DFT results

LiBeAs (P4/nmm, tetragonal) was studied in DFT-PBEsol, where its unit-cell parameter a equals 3.716 angstrom, its cell length c equals 6.155 angstrom, its ρ equals 3.550 g/cc and its average nearest-neighbor distance ⟨d_NN⟩ equals 2.425 angstrom. In experiments on LiBeAs (P4/nmm), a = 3.749, c = 6.219 Å (X-ray diffraction) and the density is 3.41 g/cm³ (ZrSiS type, single crystal).